Compound; Space group; Case; Theory; Result; measured
Mn2Pd3S6; P-3m1; -; r2SCAN meta-GGA; "highest magnetic moment on any atom 4.16 μB; saturation magnetisation μ_0M_s 0.00 T; FM stabilisation energy against the most favourable competing order -64 meV per magnetic atom"; -
Cr4AlB4; Immm; -; r2SCAN meta-GGA; "modulus of elasticity in shear 215 GPa; Young's modulus 498 GPa"; -
Ag3RhHfO5; P-31m; -; r2SCAN meta-GGA; formation energy from the elements -1.4 eV/atom; -
Ca2RuSbO7; Imma; -; r2SCAN meta-GGA; "highest magnetic moment on any atom 1.58 μB; saturation magnetisation μ_0M_s 0.00 T; FM stabilisation energy against the most favourable competing order -30 meV per magnetic atom"; -
MnFe2CoB4; Pm; -; r2SCAN meta-GGA; "highest magnetic moment on any atom 2.39 μB; saturation magnetisation μ_0M_s 0.00 T; absolute spin polarisation at the Fermi level 0.00 %; FM stabilisation energy against the most favourable competing order -11 meV per magnetic atom"; -
Cs2Te; P63/mmc; -; r2SCAN+rVV10; formation energy from the elements -1.1 eV/atom; Cs2Te (Pnma): formation enthalpy = -363 kJ/mol, or -1.254 eV per atom (at 298.15 K, by solution calorimetry)
ScNi4S2; P42/mnm; -; r2SCAN meta-GGA; calculated band gap 0.0 eV; -
NdFeSi; P4/nmm; -; r2SCAN meta-GGA; "modulus of elasticity in shear 39 GPa; Young's modulus 101 GPa"; -
ZnMnO2; I-42d; -; r2SCAN+U; "modulus of elasticity in shear 32 GPa; Young's modulus 89 GPa"; -
Co2AlSi2; P-3m1; (11-20)-oriented surface, no spin; r2SCAN meta-GGA; surface energy per unit area 1.8 J m-2; -
Be3Sc2Hf3O12; Ia-3d; -; r2SCAN meta-GGA; calculated smallest valence-to-conduction band separation at the same k-point 3.75 eV; -
Li2HgSiTe4; I-4; -; r2SCAN+rVV10; cell volume per atom 30 Å³/atom; -